{"formula": "Bi2HgSnF5", "sg": "P-1", "xc": "r2SCAN", "total magnetic moment per atom [Bohr magnetons per atom]": 0.0}
{"formula": "ordered Na0.5Li0.5H", "sg": "R-3m", "xc": "r2SCAN", "formation energy [eV/atom]": -0.3}
{"formula": "Rb2Po2O5", "sg": "Pba2", "xc": "r2SCAN", "formation energy [eV/atom]": -1.3}
{"formula": "LiCaNb", "sg": "P4/nmm", "xc": "r2SCAN", "D_calc [g/cm^3]": 3.05, "cohesive energy [eV/atom]": 3.22}
{"formula": "B11 ZrAg", "sg": "P4/nmm", "xc": "r2SCAN", "calculated energy band gap [eV]": 0.0}
{"formula": "Li2MgSnSe4", "sg": "Pmn21", "experimental value": "band gap = 2.62 eV (orthorhombic diamond-like, powder, 300 K, UV-vis-NIR diffuse reflectance)", "xc": "HSE06", "calculated energy band gap [eV]": 2.6}
{"formula": "Y2SbS", "sg": "R-3m", "xc": "r2SCAN", "volume per atom [Å^3/atom]": 25}
{"formula": "TiSe3", "sg": "Pmmn", "case": "temperature: 600", "xc": "scattering in proportion to the density of states in r²SCAN with spin-orbit coupling", "undoped Seebeck coefficient at 600 K (scattering rate proportional to the DOS) [μV/K]": -2}